DFT results

Compound & Space group & Case & Theory & Remark & Result & measured \\
\hline
monoclinic Pb3S2I2 & C2/m & - & r2SCAN & - & a-axis lattice constant 13.99 Å; lattice parameter b 4.291 Å; length of lattice vector c 8.440 Å; density 6.241 g cm⁻³; mean NN distance 2.921 Å; conventional unit-cell parameter β 99.35 degrees & - \\
HfNi4Hg & F-43m & - & PBEsol & - & electronic density of states near the Fermi level (within about 0.4 eV) 0.722 states/eV per atom & - \\
K2BiSbS2Te2 & P21/m & 2 + 2 superlattice & PBEsol & - & average distance from Bi to its 6 nearest neighbors 2.986 Å; average distance from Sb to its 6 nearest neighbors 2.928 Å & - \\
hexagonal EuZnGe & P6_3/mmc & - & r2SCAN & - & formation enthalpy -0.7 eV atom⁻¹ & - \\
cubic HfFeAg4 & F-43m & - & PBEsol & - & formation enthalpy 0.4 eV atom⁻¹ & - \\
hexagonal TiSe & P-6m2 & - & HSE12s & - & calculated electronic band gap 0.0 eV & - \\
yuanjiangite (AuSn) & - & - & PET-OMAD-S (machine-learned potential) & - & cell volume per atom 22 Å3/atom & volume = 22.35 Å³/atom (diffraction) \\
cubic Zr6PtPd & Pm-3 & - & r2SCAN-L & doubtful: it includes the strain energy of another functional's geometry & formation enthalpy -0.4 eV atom⁻¹ & - \\
cubic Be4IrAl & F-43m & - & PBEsol & - & effective mass of electrons 0.21 m0 & - \\
Rb4CuAgP2 & C2/m & 1 + 1 superlattice & PET-OMAD-S (machine-learned potential) & - & formation enthalpy -0.3 eV atom⁻¹ & - \\
monoclinic CuAgO3 & P2 & superlattice, 2/2 stacking & HSE06 & doubtful: differences from other cells or methods may come from unequal k-meshes, smearings or other settings & calculated electronic band gap 1.4 eV & - \\
monoclinic LaFeC2 & Cc & - & r2SCAN & doubtful & formation enthalpy -0.2 eV atom⁻¹ & - \\